trigonal Ba3CaRu2O9 in P-3m1, No. 164 / r²SCAN / average volume per atom: 14 Å3/atom; vs measured: Ba3CaRu2O9 (P63/mmc): volume = 14.60 Å³/atom (diffraction)
Cs4SnSeCl4 in P21/m / r2SCAN+rVV10 / average volume per atom: 39 Å3/atom
tetragonal Ta3Ni in I-4, No. 82 / PBE / average volume per atom: 17 Å3/atom
PdSe2 in Pa-3 / r²SCAN / average volume per atom: 20 Å3/atom; vs measured: PdSe2 (Pbca): volume = 21.20 Å³/atom (diffraction)
titanium dioxide(B) / r2SCAN+U / average volume per atom: 12 Å3/atom; vs measured: TiO2 (P42/mnm): volume = 10.39 Å³/atom (diffraction)
Ca2PbCl6 in P-62m / r2SCAN+rVV10 / average volume per atom: 23 Å3/atom
tetragonal RbMnBe3As3 in P4mm, No. 99 / r2SCAN+rVV10 / average volume per atom: 19 Å3/atom
CsHoCdTe3 in Cmcm / PBE / average volume per atom: 39 Å3/atom; vs measured: volume = 36.72 Å³/atom (293 K, diffraction)
B8 magnesium oxide, non-spin-polarized / r²SCAN / average volume per atom: 9 Å3/atom; vs measured: MgO (Fm-3m): volume = 9.31 Å³/atom (296 K, diffraction)
tetragonal Zr2NiSb3 in P-4m2, No. 115, non-spin-polarized / r²SCAN / average volume per atom: 22 Å3/atom
orthorhombic BiIrSe in Pmn21, No. 31 / r²SCAN / average volume per atom: 22 Å3/atom
trigonal Sn4Ta2O9 in P3m1, No. 156 / r2SCAN+rVV10 / average volume per atom: 16 Å3/atom
tetragonal Li2NiBN in P4/nmm, No. 129 / PBE / average volume per atom: 9 Å3/atom
monoclinic Li3B2O4F in P21, No. 4 / r²SCAN / average volume per atom: 9 Å3/atom
rhombohedral SrMn3O4 in R-3m, No. 166 / r2SCAN+U / average volume per atom: 12 Å3/atom
tetragonal TlReO4 (thallium perrhenate) in I41/amd, No. 141 / r²SCAN / average volume per atom: 21 Å3/atom; vs measured: TlReO4 (P21/c): volume = 18.22 Å³/atom (diffraction)
tetragonal VCo2B4 in P42/mmc, No. 131 / r²SCAN / average volume per atom: 8 Å3/atom
cubic Ti2CoNi in Fm-3m, No. 225, non-spin-polarized / r²SCAN / average volume per atom: 13 Å3/atom
orthorhombic TaFeSi in Pnma, No. 62 / PBE / average volume per atom: 13 Å3/atom
rhombohedral SeSCl2 in R3, No. 146 / r2SCAN+D4 / average volume per atom: 37 Å3/atom
tetragonal Li2BaSnS4 in I-42m, No. 121 / r²SCAN / average volume per atom: 24 Å3/atom
hexagonal KCaAs in P63/mmc, No. 194 / optB86b-vdW / average volume per atom: 26 Å3/atom
monoclinic Cu2TiO3 in C2/m, No. 12 / HSE06 / average volume per atom: 13 Å3/atom
orthorhombic FeNi4P in Pmn21, No. 31 / r²SCAN / average volume per atom: 11 Å3/atom